First-principles data

- CrV<sub>10</sub> in C2/m, No. 12: r²SCAN bulk modulus 199 GPa
- In<sub>2</sub>AuSc<sub>3</sub> in P4/mmm, No. 123: HSEsol density of states within about 0.2 eV of the Fermi level 0.582 states/eV per atom
- CoCsC<sub>4</sub>O<sub>4</sub> in I-4, No. 82, (001) biaxial strain, ε = -1%: PBEsol volume 18.6 Å³ per atom
- Al<sub>2</sub>Zn<sub>2</sub>SiGeO<sub>8</sub>F<sub>2</sub> in C2, No. 5: MS1 calculated smallest direct gap 3.719 eV
- AlCo<sub>2</sub>Ta<sub>2</sub>P in I-42d, No. 122: HSE06 density 10.25 g/cm³, mean distance to the nearest neighbour 2.391 Å, lattice constant a 5.575 Å, lattice constant c 11.21 Å, mean distance from the P site to its 4 nearest neighbours 2.370 Å
- C15 Cr<sub>2</sub>Nb, +1% uniaxial strain parallel to [110]: SevenNet-0 (machine-learned potential) energy relative to the unstrained cell 0.288 meV/atom, uniaxial stress, positive in tension 0.684 GPa
- PtNi2CuCo4 in P4mm: LDA density of states within about 0.2 eV of the Fermi level 1.281 states/eV per atom, spin polarisation near the Fermi level -72.24 %, largest spin moment on one atom 1.696 μB
- ZnCuRhY<sub>3</sub>Cd<sub>3</sub> in P-62c, No. 190, with the lattice vectors of Mg<sub>3</sub>Y<sub>3</sub>RhCuZn: r²SCAN density of states within about 0.4 eV of the Fermi level 0.617 states/eV per atom
- ZnS in P42/mnm: Stillinger-Weber (force field) shear modulus (Hill average) 30.11 GPa, Young's modulus (Hill average) 81.40 GPa, elastic constant C11 112.0 GPa, elastic constant C12 77.49 GPa, elastic constant C13 73.49 GPa, elastic constant C33 158.2 GPa [measured: ZnS (F-43m): shear modulus 30.9 GPa (isotropic average of measured elastic constants), Young's modulus 74.5 GPa (Cleartran)]
- Ga<sub>4</sub>Sb<sub>3</sub>N in Pm-3m, No. 221: r²SCAN bulk modulus 71 GPa
- ordered NiSi<sub>1.5</sub>Ge<sub>0.5</sub> in Pn-3m, No. 224: PBEsol volume 13.6 Å³ per atom
- BiYK<sub>2</sub>S<sub>4</sub> in P2/m, No. 10: PBE0 calculated smallest direct gap 3.677 eV
- hexagonal La<sub>2</sub>O<sub>3</sub> in P-3m1, No. 164, +1.8% [11-20]/[1-100] shear strain: r²SCAN energy relative to the unstrained cell 0.717 meV/atom, shear stress 0.770 GPa
- Al<sub>2</sub>Ir<sub>3</sub>Mn in P-3m1, No. 164, moments alternating up-down-up-down: r²SCAN calculated band gap 0.00 eV
- TiV3Co8 in P-4m2: PBEsol volume 11.2 Å³ per atom
- CrO in P4<sub>2</sub>/mmc, No. 131: PBEsol+DMFT (remark: not the ground state) largest lasting moment of a d shell in the paramagnet 3.796 μB, largest instantaneous moment of a d shell 3.874 μB
- SnZnCu<sub>2</sub>Se<sub>2</sub>Te<sub>2</sub> in C2, No. 5: PET-MAD-S 1.6 (machine-learned potential) (remark: without LO-TO splitting) highest zone-center phonon frequency 208 cm⁻¹
- M'-TaLuO<sub>4</sub>: optPBE-vdW calculated smallest direct gap 4.448 eV
- Na2BePbP2 in P3m1: PBEsol shear modulus (Hill average) 18.23 GPa, Young's modulus (Hill average) 47.21 GPa, elastic constant C11 111.0 GPa, elastic constant C12 25.91 GPa, elastic constant C13 12.41 GPa
- WTa<sub>6</sub> in C2/m, No. 12, (010) biaxial strain, ε = +1.5%: EAM (force field) volume 17.8 Å³ per atom
- TlSe-type InTlS<sub>2</sub>: LDA (VWN) calculated band gap 0.73 eV [measured: InTlS2 (layered, C2/c): band gap 2.28 eV (fundamental absorption edge)]
- AuIn2SnBi in P3m1: PBEsol density of states within about 0.2 eV of the Fermi level 0.482 states/eV per atom
- Al<sub>4</sub>CuCoO<sub>8</sub> in F-43m, No. 216: r2SCAN+rVV10 formation energy -2.66 eV per atom
- C<sub>5</sub>H<sub>12</sub>Cl<sub>2</sub>N<sub>4</sub>OZn in P-1, No. 2: rVV10 lowest optical phonon at the zone centre (negative if imaginary) 38.08 cm⁻¹
- YSrF<sub>5</sub> in P4/mmm, No. 123: r²SCAN (remark: doubtful) hole mass (harmonic mean over directions) 3.664 m_e
- C<sub>6</sub>H<sub>8</sub>Cl<sub>2</sub>N<sub>2</sub>Pd in P2/c, No. 13: PBEsol (remark: doubtful: it includes the strain energy of another functional's geometry) formation energy -0.25 eV per atom
- InTe, ultrathin sheet: PBEsol lowest optical phonon at the zone centre (negative if imaginary) 30.63 cm⁻¹
- NaAgBaSe<sub>2</sub> in Cmme, No. 67: r²SCAN mean electron effective mass 0.19 electron masses
- ordered MnAl<sub>1.5</sub>Ga<sub>1.5</sub> in Cmm2, No. 35: PBEsol density 6.053 g/cm³, mean distance to the nearest neighbour 2.601 Å, lattice constant a 5.305 Å, lattice constant b 7.899 Å, lattice constant c 5.237 Å
- ordered HgS<sub>0.25</sub>Te<sub>0.75</sub> in P3m1, No. 156: CAM-B3LYP (remark: doubtful) calculated smallest direct gap 0.986 eV
- SnRb<sub>2</sub>Cl<sub>4</sub> in C2/m, No. 12: r²SCAN (remark: doubtful) mean electron effective mass 0.81 electron masses
- C<sub>18</sub>H<sub>4</sub>Cl<sub>4</sub>Sb<sub>4</sub>S<sub>4</sub> in P-1, No. 2: rVV10 (remark: doubtful: the cells may differ in a second way, such as a distortion that only some of them made, so their differences needn't come from the stated change) hole mass (harmonic mean over directions) 2.717 m_e